GGA-PBEsol predicts that In<sub>2</sub>O<sub>3</sub> in P-3m1 (remark: doubtful) has a direction-averaged optical dielectric constant of 6.558 and a direction-averaged n(0) of 2.561. Experiment gives In2O3 (Ia-3) an electronic permittivity of 4.08 (single crystal). Experiment gives In2O3 (cubic, Tl2O3 type, Ia-3) a refractive index of 2.08 (at 589.3 nm).

GGA-PBEsol predicts that zinc-blende AlSb ((111) in-plane biaxial strain of +3%) (remark: doubtful) has a direction-averaged optical dielectric constant of 12.75 and a direction-averaged n(0) of 3.571. Experimentally, unstrained AlSb (F-43m) has an electronic permittivity of 10.24 and a refractive index of 3.445 (at the band-gap energy).

GGA-PBEsol gives Al<sub>4</sub>P<sub>2</sub>AsSb in Pmm2 (remark: doubtful) a direction-averaged optical dielectric constant of 9.775.

GGA-PBEsol gives InBN2 in P3m1 (remark: doubtful) a direction-averaged optical dielectric constant of 8.026.

GGA-PBE predicts that zinc-blende CdS in F-43m ((001) in-plane biaxial strain of +3%) (remark: doubtful) has a direction-averaged optical dielectric constant of 6.332 and a direction-averaged n(0) of 2.516. In experiments on unstrained CdS (hawleyite, F-43m), the refractive index is 2.5 (at 589 nm). In experiments on unstrained CdS (zincblende, F-43m), the electronic permittivity is 5.27.

r2SCAN+D3(BJ)-ATM predicts that ordered Ge<sub>0.5</sub>Si<sub>2.5</sub>N<sub>4</sub> in I-4 ((100) in-plane biaxial strain of +3%) has a direction-averaged optical dielectric constant of 4.618 and a direction-averaged n(0) of 2.149.

GGA-PBEsol predicts that B4P2AsSb in Cm (remark: doubtful) has a direction-averaged optical dielectric constant of 10.19 and a direction-averaged n(0) of 3.192.

GGA-PBEsol gives MgCsBr₃ in No. 194 (on the lattice of CsCdBr3) a direction-averaged optical dielectric constant of 3.091, a direction-averaged n(0) of 1.758 and a signed birefringence (n<sub>ε</sub> − n<sub>ω</sub>) of 0.019.

GGA-PBEsol predicts that chalcopyrite MgSiP2 in I-42d (remark: doubtful) has a direction-averaged optical dielectric constant of 8.857 and a direction-averaged n(0) of 2.976. Measurements on MgSiP2 (I-42d) find an electronic permittivity of 7.622 (single crystal, along c, ellipsometry).

GGA-PBE gives ordered Sn<sub>0.2</sub>Si<sub>0.8</sub>C in I-4m2 ((001) in-plane biaxial strain of +1.5%) (remark: doubtful) a direction-averaged optical dielectric constant of 7.685 and a direction-averaged n(0) of 2.772.

GGA-PBEsol predicts that cubic InP in F-43m (remark: doubtful) has a direction-averaged optical dielectric constant of 12.41 and a direction-averaged n(0) of 3.523. As measured, InP (F-43m) has an electronic permittivity of 9.55 (zincblende) and a refractive index of 3.45 (at the band-gap energy).

LDA gives 4H-SiC ((0001) in-plane biaxial strain of +2.4%) a direction-averaged optical dielectric constant of 7.267. Measurements on unstrained SiC (4H, P63mc) find an electronic permittivity of 6.78 (along c).

GGA-PBE gives rhombohedral TiBaO<sub>3</sub> ((0001) in-plane biaxial strain of +3%) a direction-averaged optical dielectric constant of 5.199, a direction-averaged n(0) of 2.280 and a signed birefringence (n<sub>ε</sub> − n<sub>ω</sub>) of -0.207. Experimentally, unstrained TiBaO3 (P4mm) has a size of the birefringence of 0.097 (single crystal, at 450 nm). Experimentally, unstrained TiBaO3 (cubic) has a refractive index of 2.42 (at 633 nm, above Curie temperature). Experimentally, unstrained TiBaO3 (tetragonal perovskite, P4mm) has an electronic permittivity of 5.3 (single crystal, ellipsometry).

GGA-PBE gives HfTi3O8 in P-4m2 a direction-averaged optical dielectric constant of 5.988, a direction-averaged n(0) of 2.447 and a signed birefringence (n<sub>ε</sub> − n<sub>ω</sub>) of -0.138.

PBE+D3(BJ) gives ordered WS<sub>1.5</sub>Se<sub>0.5</sub> in P3m1 ((0001) in-plane biaxial strain of +2.4%) (remark: doubtful) a direction-averaged optical dielectric constant of 12.35 and a direction-averaged n(0) of 3.515.

GGA-PBE predicts that cubic TaKO<sub>3</sub> has a direction-averaged optical dielectric constant of 5.500, a direction-averaged n(0) of 2.345 and a signed birefringence (n<sub>ε</sub> − n<sub>ω</sub>) of 0.000. Measurements on it find an electronic permittivity of 4.592 and a refractive index of 2.24 (cubic perovskite, single crystal, paraelectric phase).